First-principles data

[SCAN+rVV10] Sc3GaAl2N6 (space group P3m1): formation energy = -1.6 eV per atom
[HSE06 hybrid DFT] KNa2P (space group Pmmn), (001) in-plane biaxial strain of +1.5%, no out-of-plane cell relaxation: calculated E_g (direct) = 0.817 eV, strain-induced change in total energy = 1.860 meV atom⁻¹, average in-plane stress (tensile positive) = 0.684 GPa
[HSE06 hybrid DFT] GePb2Si2C4Sn (space group P1), +1% uniaxial strain parallel to [001]: lattice parameter a = 5.085 Å, b = 6.022 Å, lattice parameter c = 6.247 Å, volumetric mass density = 7.335 g/cm^3, average nearest-neighbour interatomic distance = 2.053 Å, minimum distance from Sn to its nearest neighbors = 2.193 Å
[TPSS] Zr4N (space group Cmmm): near-Fermi-level density of states (DOS, window half-width ≈ 0.2 eV) = 0.693 states/eV per atom
[MACE-MPA-0 (machine-learned potential)] HfCu (space group P4/nmm) (remark: without LO-TO splitting): highest Γ-point phonon frequency = 155 cm^-1
[PET-OMAD-S (machine-learned potential)] GaAlNSb (space group Pmc21): shear modulus (VRH average) = 31.53 GPa, polycrystalline Young's modulus (Hill) = 84.18 GPa, Poisson's ratio (Voigt–Reuss–Hill average) = 0.335, isotropic aggregate V_P = 4.889 km/s, S-wave velocity of the polycrystalline material = 2.435 km/s, Debye temperature from elastic constants = 309.5 K
[HISS] Li2Si (space group R-3m): calculated E_g = 0.0 eV
[r2SCAN meta-GGA] Sc3Rb2CuO6 (space group C2/m): median optical transition energy = 7.969 eV
[DFT (PBEsol)] NaIrF6 (space group R-3) (remark: doubtful: it relaxed to a cell whose proportions differ from the given one's by over 8%): elastic stiffness c13 = 5.06 GPa, elastic stiffness c33 = 16.24 GPa, elastic stiffness c44 = 9.90 GPa, maximum local spin moment = 0.994 μB, S-wave velocity of the polycrystalline material = 1.139 km/s
[DFT (PBEsol)] Sr4NiPtCu2P4 (space group Imm2), (001) in-plane biaxial strain of -1%: lowest zone-center optical phonon frequency (negative if imaginary) = 81.12 cm^-1
[PET-OMat-S (machine-learned potential)] L12 HfPt3 (space group Pm-3m): cell volume per atom = 16 Å³ per atom; vs experiment: HfPt3 (P63/mmc): volume = 15.83 Å³/atom (diffraction)
[PET-OMat-S (machine-learned potential)] Sr3Hf2TiPt6 (space group Cmmm): cell volume per atom = 21 Å³ per atom